formula; symmetry; theory; remark; bulk modulus [GPa]; experiment
Pt5Al; P4/mmm; EAM (force field); -; 230; -
InLaTe2; R3m; PBEsol; -; 30; -
AgBa2LiSb2; P-6m2; PBEsol; -; 40; -
V2Mg2I3Br5; Cm; rVV10; not the ground state; 22; -
AlGaLa; P6_3/mmc; PET-OMat-S (machine-learned potential); -; 63; -
ZnCa3O4; I4/mmm; vdW-DF; -; 107; -
Te4Sb3AsCl4; Cm; PET-MAD-S 1.6+D3(BJ) (machine-learned potential); -; 15; -
AgPtPd2; P4/mmm; SevenNet-0 (machine-learned potential); -; 158; -
RhTiLiSi; F-43m; LDA; -; 178; -
FrAsN2; Fd-3m; PET-MAD-S 1.6 (machine-learned potential); -; 112; -
InP; Cmc2_1; PET-OMAD-S (machine-learned potential); -; 64; InP (F-43m): bulk modulus = 71 GPa (from measured elastic constants)
ScGa3Zn2O8; R-3m; PBEsol; -; 177; -
BeCdSn2As4; I-4; PBEsol; -; 60; -
MnBaSb; P4/nmm; SevenNet-0 (machine-learned potential); not the ground state; 34; -
MnRuRhGe; F-43m; MACE-MPA-0 (machine-learned potential); -; 233; -
VMo4ZrN6; R3; PBEsol; -; 346; -
Y2MgB6; P6/mmm; PET-MAD-S 1.6 (machine-learned potential); -; 136; -
Bi4PtPd3Lu4; P-43m; PET-OMat-S (machine-learned potential); -; 83; -
AlZn3ScO6; R3m; PBEsol; -; 169; -
Co3MoSi4; R3; HSE06; -; 216; -
GaPdLaCa; F-43m; PBEsol; -; 61; -
Al4Se3S2; C2/m; PBEsol; -; 64; -
MgCaSi; P6_3mc; PBEsol; -; 49; -
HfPtNiGa; P-6m2; PBEsol; -; 187; -
TaRbSBr4; C2; PET-OMat-S+D3(BJ) (machine-learned potential); -; 14; -
GaAlMn2LaB; P4mm; PBEsol; -; 126; -
WV2Si6; C222; PBEsol; -; 203; -
TaAs2; P4/nmm; PBEsol; -; 150; -
LaEu4Ba; P4/mmm; HSE06; -; 12; -
AgPtZrMg; F-43m; HSE06; -; 128; -
PtPd3Sc2; R-3m; HSE06; -; 156; -
Co9Ti2Ta; P-3m1; MACE-MPA-0 (machine-learned potential); -; 203; -